Calculated properties

| Compound | Space group | Theory | Result | measured |
|---|---|---|---|---|
| ReWTi | Cmcm | r2SCAN | energy of formation -0.36 eV/atom | - |
| half-Heusler PtHfGe | F-43m | HSE06 | calculated band gap 1.50 eV | - |
| elemental manganese (Mn) | Im-3m | r2SCAN | largest spin moment within a sphere 3.84 μB; best other order less best altermagnet -87 meV per magnetic atom | Mn (I-43m): ordered moment 1.7 μB (for Mn) |
| Ni2CaGeSi | I4mm | r2SCAN | mean Bader basin volume (Ca) 12.8 Å³; mean Bader basin volume (Ni) 14.7 Å³; mean Bader basin volume (Ge) 19.5 Å³; mean Bader basin volume (Si) 16.9 Å³ | - |
| In2AuTe4 | P3m1 | r2SCAN+rVV10 | mean Bader charge (Au) -0.26 e; mean Bader charge (In) 0.84 e; mean Bader charge (Te) -0.35 e | - |
| CaCd3(CO3)4 | R32 | r2SCAN | electron density of states mass 0.75 m_e; effective density of conduction states at 300 K 1.6e+19 per cm³; distance to the next conduction band 1.88 eV; hole mass 2.9 m_e; hole density of states mass 2.9 m_e; effective density of valence states at 300 K 1.2e+20 per cm³ | - |
| Ga2Pt2ScBa | P-3m1 | r2SCAN | reflectance (450 nm) 46 %; reflectance (550 nm) 49 %; reflectance (633 nm) 62 %; reflectance (650 nm) 61 % | - |
| KIO2Cl2 | Cmcm | r2SCAN+rVV10 | electron density of states mass 6.5 m_e; effective density of conduction states at 300 K 4.1e+20 per cm³; distance to the next conduction band 0.00 eV; hole mass 4.5 m_e; hole density of states mass 13 m_e; effective density of valence states at 300 K 1.2e+21 per cm³ | - |
| C5H4BrNO3 | Pna2_1 | r2SCAN+rVV10 | nearest neighbours (C–H) 1.08 Å; nearest neighbours (O–N) 1.23 Å; nearest neighbours (C–O) 1.35 Å; nearest neighbours (C–Br) 1.98 Å | - |
| Ti6Ga2N | I4/mmm | r2SCAN | plasma frequency 1.78 eV; rms Fermi velocity 1.74 ×10⁵ m/s; resistivity times mean free path 29.2 ×10⁻¹⁶ Ω m²; lowest plasma frequency 1.41 eV; highest plasma frequency 1.94 eV; resistivity times mean free path along best axis 25.4 ×10⁻¹⁶ Ω m² | - |
| Sc8Ge3SiTe4 | R-3m | r2SCAN | electrons per atom (filled shells, Si 3p) 3.4; band centre from the Fermi level (filled shells, Si 3p) -1.64 eV; electrons per atom (filled shells, Te 5s) 1.7; band centre from the Fermi level (filled shells, Te 5s) -11.84 eV; electrons per atom (filled shells, Te 5p) 4.7; band centre from the Fermi level (filled shells, Te 5p) -3.46 eV | - |
| SnGaAu2Ca | P4/nmm | r2SCAN | absorption of a small sphere in water (400 to 700 nm) 21 μm²/μm³; absorption of a small sphere in water (700 to 1350 nm) 4.1 μm²/μm³ | - |